Calculated properties

Cu₂CsBr₃ (Cmcm), -1.2% biaxial strain in the (001) plane by GGA-PBE -> lowest ω_opt(Γ) (< 0 if imaginary) -33.61 cm-1, relative permittivity εr (electronic contribution, averaged over directions) 3.549, n∞ (orientational average) 1.884
AgTlI2 (I4/mcm), -1% biaxial strain in the (001) plane by GGA-PBEsol -> lowest ω_opt(Γ) (< 0 if imaginary) 22.30 cm-1
CuCo₂Ti (P3m1) by MACE-MPA-0 (machine-learned potential) (remark: without LO-TO splitting) -> top zone-centre optical mode 237 cm-1
Zr₂PbSrO₆ (I4̄2m), +3% biaxial strain in the (001) plane by GGA-PBEsol (remark: doubtful) -> conduction-band effective mass 0.49 m₀
ordered W₀.₃₇₅Mo₀.₆₂₅N (Cm), +3% biaxial strain in the (001) plane by GGA-PBE -> volume 10.6 Å³/atom
ordered ZnGa₁.₅Al₀.₅O₄ (R3̄m) by HSE06@PBE -> computed band gap 4.63 eV
ordered In₀.₅Ga₁.₅NAs (Pm), +1.5% biaxial strain in the (001) plane by GGA-PBEsol -> volume 17.7 Å³/atom
ordered Si₀.₅Ge₀.₅ (P6₃mc), -4.5% biaxial strain in the (11-20) plane by Tersoff (force field) (remark: without LO-TO splitting) -> top zone-centre optical mode 558 cm-1; vs experiment: Si0.5Ge0.5 (diamond-type random alloy, Fd-3m): highest zone-centre phonon = 490 cm⁻¹ (film, 300 K, Raman scattering)
ordered Cd₀.₇₅Zn₀.₂₅Se (P3m1), -2.25% biaxial strain in the (0001) plane by GGA-PBEsol -> strain along the (0001) plane normal 1.870 %
Li2NbPO6 (R3) by DFT-LDA (remark: doubtful) -> hole effective mass mh* harmonically averaged over directions 2.893 m₀
TcN (P63/mmc) by r2SCAN+rVV10 -> computed band gap 0.00 eV
Ga3V3N8 (P-6) by PET-OMAD-S (machine-learned potential) -> C44 34.64 GPa